Computed values

Compound, Symmetry, Case, Theory, Calculated bandgap energy [eV], measured
Sc4BBr3Cl2, C2/m, "(010) surface, 5.4 Å film", HSE06, 0.0, -
FeAlGe, P4/nmm, -, HISS, 0.0, -
Ag2TeS2Se, Cmc21, -, optB88-vdW, 1.4, -
Ba3Ga4Si2, C2/m, -, HSE06, 0.0, -
In2Si2O7, Fd-3m, -, HSE06, 3.7, -
Y6Ag4AlGa, C2/m, -, HSE06, 0.0, -
AgZn2BO4, I-42m, "(100) surface, 7.1 Å film", HSE06, 2.1, -
rutile-type SiO2, -, "(101) surface, 9.0 Å film", HSE06, 6.1, "bulk SiO2 (P42/mnm): optical gap = 8.75 eV (single crystal, 290 K, optical absorption threshold)"